LiPF6 (space group R-3), +1% biaxial strain in the (0001) plane / HSE06@PBE / theoretical smallest direct gap 10.03 eV
monoclinic ordered In0.5Ga0.5P (space group Cm, monoclinic), +0.75% uniaxial strain along [100] / PBE0@PBE / theoretical smallest direct gap 2.111 eV; vs experimental value: unstrained In0.5Ga0.5P (alloy, F-43m): band gap 1.9 eV (298 K, direct, random alloy (disordered Ga/In))
tetragonal Ba2ZrSnO6 (space group P4/mmm, tetragonal), -0.5% uniaxial strain along [100] / r²SCAN / theoretical smallest direct gap 3.307 eV; vs experimental value: unstrained BaZr0.5Sn0.5O3 (alloy, Pm-3m): band gap 4.2 eV (UV-vis diffuse reflectance at room temperature)
YAl3B2N6 (space group Cm) / rev-vdW-DF2 / theoretical smallest direct gap 0.951 eV
cubic tin dioxide (SnO2) (space group Fd-3m, cubic) / GGA-PBEsol / theoretical smallest direct gap 1.330 eV; vs experimental value: SnO2 (P42/mnm): band gap 3.6 eV (bulk)
trigonal ScCuS2 (space group P3m1, trigonal) / PBEsol0 / theoretical smallest direct gap 3.337 eV; vs experimental value: smallest direct gap 2.3 eV (optical absorption)
monoclinic Y2ZrO5 (space group C2/c, monoclinic), +2.25% biaxial strain in the (001) plane / HSE / theoretical smallest direct gap 5.958 eV
monoclinic ZnSiSe3 (space group Cm, monoclinic), at 1.5 GPa / HSE06@PBE / theoretical smallest direct gap 1.198 eV